Simulation summary

We ran SOGGA on a thin (110)-oriented layer of Sr₂V₂O₇ (strontium vanadium oxide) (thickness ≈ 12 Å, indices referred to the ordered cell) and found that its ionization potential (IP) is 6.06 eV.
We ran HSE06 on Mn substituting for Ni in Ni2SiO4 in Fd-3m (1 in 8) and found that its a is 8.085 Å, its average nearest-neighbor distance at the 6-coordinate dopant site is 2.130 Å and its volume change per atom is 1.433 %.
We ran HISS on the (112̄0) facet of BaReF₆ (barium rhenium fluoride) in #166 (7.5-Å-thick slab) and found that its ionization potential (IP) is 7.98 eV.
We ran PBEsol on the (110) facet of intermetallic HfRhPdSn in #216 (9.2-Å-thick slab) and found that its DOS within ~0.2 eV of EF is 0.655 states/eV per atom.
When intermetallic Au₂Cu₂Sn in #127 is calculated with PBEsol, the DOS within ~0.4 eV of EF is 0.265 states/eV per atom.
We ran r²SCAN on Cu₂ZnGeS₂Se₂ in #31 and found that its formation energy is -0.50 eV per atom.
We ran HSE06 on In_Al in NiAs-type AlP (on 1 of 18 sublattice sites) and found that its DOS within ~0.4 eV of EF is 0.136 states/eV per atom.
When the (110) surface of Pd5Ni in P4/mmm (5.8 Å film) is calculated with LDA, the DOS within ~0.2 eV of EF is 2.028 states/eV per atom, the spin polarisation in the vicinity of the Fermi level is -34.21 % and the maximum site-projected spin moment is 0.902 Bohr magnetons.
When Co_Zr in K2NiF4-type Ba₂ZrO₄ (on 1 of 5 sublattice sites) is calculated with r²SCAN, the calculated widest gap in the density of states around EF is 1.370 eV and the calculated energy separation between the highest filled and lowest empty states is 0.406 eV.
We ran PBEsol on the (110) facet of RuOsTe₄ (ruthenium osmium telluride) in #10 (12.8-Å-thick slab) and found that its surface energy is 0.93 J/m².
We ran HSE06 on a neutral Ag-on-Ca antisite in CaAgF3 in R3c (30-atom cell, from the pure elements) (remark: doubtful: it includes the strain energy of another functional's geometry) and found that its E_f is 8.71 eV.
When Ga3Al3As2Sb4 in P3m1 is calculated with HSE06, the calculated energy separation between the highest filled and lowest empty states is 0.159 eV.
We ran r²SCAN on intermetallic Sr₃YZn₄ in #123 and found that its a is 3.793 Å, its c-axis lattice parameter is 15.21 Å, its ρ is 4.652 g/cm3, its average nearest-neighbor distance is 3.214 Å and its minimum distance between any two atoms is 2.995 Å.
When bulk CeO2 (fluorite, Fm-3m) is measured, the smallest direct gap is 3.37 eV (powder, diffuse reflectance). When the (111) facet of fluorite CeO₂ (6.2-Å-thick slab) is calculated with HSEsol, the calculated smallest direct gap is 3.638 eV.
We ran r²SCAN+D3(BJ) on PtPdTe₃S in #156 (remark: doubtful: the average over energy may be far from the value at the Fermi level itself, and can even change the other way) and found that its DOS within ~0.2 eV of EF is 0.461 states/eV per atom.
We ran r²SCAN on Ag substituting for Ni in HfNi2Si2 in I4/mmm (1 in 10) and found that its a is 3.744 Å, its c-axis lattice parameter is 9.752 Å, its average nearest-neighbor distance at the 4-coordinate dopant site is 2.400 Å and its volume change per atom is 2.429 %.
We ran TPSS on Fe_Ca in cubic CaSiO₃ perovskite in #221 (on 1 of 8 sublattice sites) and found that its net spin magnetisation per cell is 4 Bohr magnetons and its maximum site-projected spin moment is 3.594 Bohr magnetons.
We ran PET-OMat-S (machine-learned potential) on SrFeRhAs2 in I-4m2 and found that its C44 is 23.76 GPa, its Hill-averaged Poisson ratio is 0.307, its polycrystalline longitudinal sound velocity is 4.005 km/s, its polycrystalline transverse sound velocity is 2.113 km/s and its Debye temperature from elastic wave velocities is 261.2 K.
When the (100) facet of intermetallic Ni₃Cu₂Al₅ in #65 (6.1-Å-thick slab) is calculated with r²SCAN, the calculated electronic band gap is 0.00 eV.
We ran optB86b-vdW on V2CrRh5 in Amm2 (remark: not the ground state; doubtful: it includes the strain energy of another functional's geometry) and found that its formation energy is -0.30 eV per atom.
When USOCl2 in R3m is calculated with HSE06+D3(BJ), the calculated electronic band gap is 3.14 eV.
We ran rMGGAC on Ba2Pt4Ga3Sb in C222 and found that its DOS within ~0.4 eV of EF is 0.391 states/eV per atom.
When La₃SnO₂ (lanthanum tin oxide) in #139 is calculated with r²SCAN+SOC, the DOS within ~0.4 eV of EF is 0.400 states/eV per atom.
We ran HSE06 on neutral v_Si (next to 5 Si, 3 Ti and 2 W) in Ti₃WSi₈ (titanium tungsten silicide) in #21 (24-atom cell, μi = μi(pure element)) (remark: doubtful: it includes the strain energy of another functional's geometry) and found that its E_f is 2.16 eV.
When the (11-20) surface of Zr3N2 in R3m (9.6 Å film) is calculated with PBEsol, the work function is 3.25 eV.
We ran PBEsol on neutral Alᵢ in cubic AlF₃ (64-atom host supercell, Al-rich regime) and found that its E_f is 6.50 eV.
We ran r²SCAN on a neutral Pd-on-Sc antisite in Sc3Pd2Al3Si in P31m (54-atom cell) and found that its mean outward relaxation of the nearest neighbours around the defect is -0.049 Å and its largest displacement of a host atom is 0.209 Å.
We ran PBEsol on NaLi2Sb in Fm-3m and found that its V/N is 19.4 Å³/atom.
We ran PBEsol on the (110) facet of intermetallic CoFe in #221 (5.9-Å-thick slab) and found that its DOS within ~0.2 eV of EF is 0.735 states/eV per atom, its spin polarisation in the vicinity of the Fermi level is -61.77 %, its maximum site-projected spin moment is 2.834 Bohr magnetons, its magnetocrystalline anisotropy energy (positive for an easy axis) is 0.008 meV per atom, its magnetocrystalline anisotropy energy per unit film area (positive for an easy axis) is 0.072 mJ/m² and its μ_orb of the most magnetic element is 0.058 Bohr magnetons.
We ran PBEsol on the (112̄0) facet of FrNbF₆ (francium niobium fluoride) in #148 (4.1-Å-thick slab) and found that its EA is 3.58 eV.
We ran MS-B86bl on a vanadium atom occupying a titanium lattice site (site 3 of 4) in ordered Hf₀.₁₂₅Zr₀.₃₇₅Ti₀.₅N in #160 (V doping level: 8.33%) and found that its DOS within ~0.4 eV of EF is 0.377 states/eV per atom.
We ran LDA on the (100) surface of Ga3N2P in Imm2 (6.8 Å film) and found that its EA is 4.17 eV.